When a (110)-oriented surface of chalcopyrite zinc tin diphosphide is calculated with r2SCAN+rVV10, the ionization potential is 5.38 eV. Experiment gives ZnSnP2 (I-42d) an ionisation energy of 5.2 eV.

We ran r2SCAN meta-GGA on Hf₂TiC₂ (C2/m) and found that its compression modulus is 187 GPa.

We ran r2SCAN meta-GGA on a (100)-oriented surface of ScTiGe₄ (Amm2) (remark: perhaps lowered by a distortion) and found that its surface energy is 1.15 J/m².

We ran AMSET without the carriers' screening of phonons (r2SCAN's bands fitted to HSE06's, without spin-orbit coupling) on CdGaSbS (R3m) (temperature: 300, bands: hse06, carriers: electrons, doping: 18) and found that its thermopower from AMSET for 10¹⁸ cm⁻³ electron doping at room temperature is -223 μV K⁻¹, its AMSET power factor at room temperature and optimal electron doping is 4.6 μW/(cm K²), its (S²σ)_max along the best-performing axis (n-type, T = 300 K, AMSET) is 6.0 μW/(cm K²), its ratio of the maximum n-type power factor along the best axis to the worst-axis power factor at the same carrier concentration (AMSET, 300 K) is 1.5 and its peak n-type ZT at room temperature with an assumed lattice thermal conductivity is 0.12.

We ran r2SCAN meta-GGA on Sc₄Pd₃Cu (P4/mmm) and found that its compression modulus is 115 GPa.

When antiperovskite Ba₃SnO (Pm3̄m) is calculated with r2SCAN meta-GGA, the mean atomic volume is 32.7 Å3/atom. When it is measured, the volume is 32.34 Å³/atom (diffraction).

When dibismuth tetroxide (C2/c) is calculated with r2SCANh, the computed lowest direct bandgap is 2.50 eV, the computed band gap with SOC is 2.41 eV, the volumetric mass density is 9.43 g/cm^3 and the formation energy with respect to competing phases is 2 meV atom⁻¹. In experiments on BiO2 (C2/c), the band gap is 2.0 eV (powder) and the optical gap is 2.0 eV (at an unstated temperature).

When GaSnBi (Pnma) is calculated with r2SCAN+rVV10, the total magnetic moment per atom is 0.00 μB per atom.

We ran Meep, on r2SCAN with the gap of HSE06 on delafossite AgScO₂ and found that its wire-grid extinction ratio (ER) at λ = 193 nm is 34.7 dB and its wire grid polarizer transmission (193 nm) is 29 %.

When SbTe₂ (P3̄m1) is calculated with r2SCAN+D4, the E_form is -0.04 eV atom⁻¹.

When Bi3Al5O12 (Ia-3d) is calculated with r2SCAN, quasi-harmonic to first order, the direction-averaged linear expansion coefficient α_L(300 K) computed with the r2SCAN functional is 10.7 ppm/K, the linear thermal expansivity α averaged from 300 K to 1000 K using the r2SCAN meta-GGA is 12.1 ppm/K, the mode-averaged Grüneisen parameter at room temperature calculated with the r²SCAN functional is 2.08 and the (∂P/∂T)_V at room temperature (r2SCAN) is 5.45 MPa/K.

When Ta₅V (Cmmm) is calculated with r2SCAN meta-GGA, the modulus of elasticity in shear is 64 GPa and the tensile modulus is 172 GPa.